* Ir3Ni3Cd2 [Pmmm]: r²SCAN average volume per atom 14.1 Å3/atom
* A15 Nb3Sn, -2% (110) biaxial strain: r²SCAN (remark: doubtful: the cells may differ in a second way, such as a distortion that only some of them made, so their differences needn't come from the stated change) D(E) averaged from about 0.2 eV below to about 0.2 eV above EF 1.150 states/eV per atom
* monoclinic C6F4I2 [P2_1/c, No. 14]: optB88-vdW orientationally averaged effective hole mass (harmonic average) 1.893 mₑ
* monoclinic Sr4NbSb3O14 [Cm, No. 8], +1% (001) biaxial strain: r²SCAN-L calculated direct gap Eg,dir 0.903 eV
* cubic La [Im-3m, No. 229]: PBEsol (remark: doubtful: the cell is unstable against strain in DFT) elastic stiffness c11 -14.79 GPa, elastic stiffness c12 50.59 GPa, elastic stiffness c44 5.25 GPa; vs measured: C44 = 10 GPa (bcc, bcc phase, stabilised by temperature)
* tetragonal Ru2RhNiAl4 [P4mm, No. 99]: r²SCAN+rVV10 average volume per atom 12.8 Å3/atom
* rhombohedral Ti2V2C3 [R3m, No. 160], -2% (0001) biaxial strain: r²SCAN D(E) averaged from about 0.2 eV below to about 0.2 eV above EF 0.415 states/eV per atom, ΔE vs. the undeformed cell 12.89 meV per atom, mean in-plane stress σ∥ (positive = tensile) -10.05 GPa
* hexagonal V2MoSe6 [P-6m2, No. 187], uniaxial ε_[11-20] = +2%, ε⊥ = 0: r²SCAN+rVV10 net magnetic moment μ 0.22 μB per atom
* chalcopyrite LiGaSe2, at the lattice parameters of LiAlSe2: PBEsol calculated direct gap Eg,dir 2.131 eV; vs measured: unstrained LiGaSe2 (I-42d): band gap = 3.4 eV (powder, optical band gap)
* cubic SnZn3 [Pm-3m, No. 221]: HSE06 calculated VBM–CBM gap 0.00 eV
* IrCo2Ni2 [C2/m]: PET-OMat-S (machine-learned potential) average volume per atom 11.7 Å3/atom
* SrCaZnP2 [Cmc21], -2% biaxial strain in the (001) plane: HSE06 a-axis lattice constant 4.073 Å, cell parameter along the b axis 15.88 Å, unit cell dimension c 7.124 Å, ρ 3.675 g/cc, average nearest-neighbor distance 2.641 Å, shortest center-to-vertex distance in the P coordination polyhedron 2.416 Å
* trigonal Ga3PAs2 [P-3m1, No. 164]: PBEsol+D3 calculated VBM–CBM gap 0.00 eV
* Cr3B4 [Immm]: r²SCAN-L (remark: doubtful: it includes the strain energy of another functional's geometry) formation energy per atom -0.38 eV per atom; vs measured: formation enthalpy = -281.2 kJ/mol (orthorhombic, 298 K)
* Ti2Pd3NiGe3 [Amm2], -0.75% biaxial strain in the (001) plane: PET-MAD-S 1.6 (machine-learned potential) ΔE vs. the undeformed cell 1.211 meV per atom, mean in-plane stress σ∥ (positive = tensile) -1.723 GPa
* monoclinic C6H2Cl2O4 [P2_1/c, No. 14]: r²SCAN+D3(BJ) orientationally averaged effective hole mass (harmonic average) 2.900 mₑ
* orthorhombic Pb2MgSbAs [Cmc2_1, No. 36]: PET-OMat-S (machine-learned potential) Voigt–Reuss–Hill shear modulus 13.24 GPa, Hill-averaged Young's modulus 34.82 GPa, Poisson's ratio νH in the Hill approximation 0.315, longitudinal sound velocity vl (polycrystalline) 2.652 km/s, aggregate shear-wave velocity VS 1.378 km/s, θD from elastic constants 147.3 K
* monoclinic Ge8Bi2AsP3 [Pm, No. 6]: r²SCAN average distance from the Ge site to its first coordination shell 2.750 Å
* monoclinic C26H12F2N2O4 [P2_1/c, No. 14], under 1 GPa: LMBJ calculated direct gap Eg,dir 1.761 eV
* tetragonal NbAsO5 [P4/nmm, No. 129]: LDA+U calculated direct gap Eg,dir 3.536 eV
* monoclinic Pb2MgZnS4 [Pm, No. 6]: LDA (remark: doubtful: it includes the strain energy of another functional's geometry) formation energy per atom -0.76 eV per atom
* trigonal AsS [P-3m1, No. 164]: rev-vdW-DF2 average volume per atom 20.7 Å3/atom; vs measured: AsS (P21/c): volume = 25.04 Å³/atom (diffraction)
* tetragonal AgScF4 [P4/mmm, No. 123]: PBEsol electron effective mass 0.60 mₑ
* triclinic AgBiSiSe4 [P1, No. 1]: PBEsol electron effective mass 0.55 mₑ
* PtAu4 [Immm]: r²SCAN+rVV10 formation energy per atom 0.02 eV per atom
* orthorhombic Cs2Ca2PAs [Pmma, No. 51]: r²SCAN ΔE vs. P4mm order -0.827 meV per atom
* trigonal Hf2Zr2SSe7 [P3m1, No. 156], +1.5% (0001) biaxial strain: r²SCAN+rVV10 a-axis lattice constant 3.810 Å, unit cell dimension c 24.45 Å, ρ 6.071 g/cc, average nearest-neighbor distance 2.671 Å, shortest center-to-vertex distance in the Hf coordination polyhedron 2.567 Å, longest Hf–X distance (X = first-shell neighbor) 2.693 Å
* MgSc2ZrO [P4/mmm]: r²SCAN a-axis lattice constant 4.447 Å, unit cell dimension c 4.554 Å, ρ 4.084 g/cc, average nearest-neighbor distance 2.418 Å
* V2TaGe6 [C222]: PBEsol formation energy per atom -0.27 eV per atom
* ZrPd6Ga [Amm2], +1.5% biaxial strain in the (001) plane, other dimensions held: PBEsol calculated VBM–CBM gap 0.00 eV
* tetragonal NbW6Al [P4/mmm, No. 123], +2.4% (001) biaxial strain: LDA calculated VBM–CBM gap 0.00 eV
* tetragonal GdCuSi [P4/nmm, No. 129]: r²SCAN D(E) averaged from about 0.2 eV below to about 0.2 eV above EF 0.328 states/eV per atom, spin polarisation near the Fermi level 8.94 %, max. atomic spin moment ms 6.888 μB